GGA-PBE predicts that CaTa$_{2}$B$_{6}$ (P6/mmm) has a formation energy of -0.6 eV atom⁻¹.

HSE predicts that Hg$_{3}$MnTe$_{4}$ (P-43m) has a calculated bandgap energy of 0.8 eV.

r²SCAN predicts that Lu$_{2}$MgPtO$_{6}$ (P2$_{1}$/c) has a calculated bandgap energy of 2.7 eV.

r²SCAN predicts that LiTlCd$_{2}$O$_{4}$ (Cm) has a calculated density of 7.00 g/cc.

r²SCAN gives Sr$_{2}$FeNbO$_{6}$ (Fm-3m) a calculated density of 5.54 g/cc, an energy relative to the most stable decomposition products of 5 meV atom⁻¹ and an E$_{coh}$ of 6.03 eV atom⁻¹.

r²SCAN+U gives FeScSi$_{2}$O$_{7}$ (C2) a calculated minimum direct energy gap of 2.93 eV.

In experiments on RhSe (P63/mmc), the volume is 15.95 Å³/atom (diffraction). r²SCAN gives RhSe (P63/mmc) an atomic volume of 17 Å³/atom.

r²SCAN predicts that Co6PdPt (P63/mmc) has a calculated bandgap energy of 0.0 eV.

r²SCAN predicts that AgCuS (P6$_{3}$/mmc) has a formation energy of -0.1 eV atom⁻¹.

GGA-PBE predicts that A15 Cr$_{3}$Ir (spin polarization neglected) has a calculated density of 11.55 g/cc, an E$_{coh}$ of 4.99 eV atom⁻¹ and a N(E$_{F}$) of 1.52 per eV per atom.

r²SCAN predicts that Li$_{3}$EuMoN$_{4}$ (P-43m) has a N(E$_{F}$) of 0.87 per eV per atom.

r²SCAN gives TcN (P63/mmc) a formation energy of 0.0 eV atom⁻¹.

GGA-PBE gives V$_{12}$S$_{7}$ (P-6) a bulk modulus K of 190 GPa.

r²SCAN+U predicts that TaMo2O6 (P42nm) has a calculated density of 7.30 g/cc and an energy relative to the most stable decomposition products of 8 meV atom⁻¹.

PBE+U predicts that Li$_{2}$Fe$_{2}$(PO$_{4}$)(P$_{2}$O$_{7}$) (Cm) has a magnetization M of 0.0 μB/atom.

r²SCAN+rVV10 gives KLiSc$_{2}$Se$_{4}$ (Cmcm) a calculated density of 4.08 g/cc and an E$_{coh}$ of 4.52 eV atom⁻¹.

When FeSbO4 (rutile, P42/mnm) is measured, the density is 6 g/cm³ (powder). r²SCAN gives FeSbO$_{4}$ (I4$_{1}$md) a calculated density of 6.06 g/cc, an energy relative to the most stable decomposition products of -78 meV atom⁻¹ and an E$_{coh}$ of 4.70 eV atom⁻¹.

HSE predicts that TlGaO$_{2}$ (R32) has an atomic volume of 16 Å³/atom.

r²SCAN predicts that LaIrPbH$_{2}$ (P6$_{3}$/mmc) has a calculated density of 10.97 g/cc, an E$_{coh}$ of 4.30 eV atom⁻¹ and a N(E$_{F}$) of 0.63 per eV per atom.

When K3GaF6 (Fm-3m) is measured, the volume is 16.26 Å³/atom (diffraction). r²SCAN+rVV10 predicts that K$_{3}$GaF$_{6}$ (Fm-3m) has an atomic volume of 16 Å³/atom.

r²SCAN gives HoAl$_{2}$ (Fd-3m) an atomic volume of 20 Å³/atom.

r²SCANh gives RbLiMoO$_{4}$ (Cc) a magnetization M of 0.0 μB/atom.

HSE gives RbAu$_{3}$S$_{2}$ (P-3m1) a formation energy of -0.5 eV atom⁻¹.

r²SCAN+rVV10 predicts that Be3P2 (Ia-3) has a magnetization M of 0.0 μB/atom.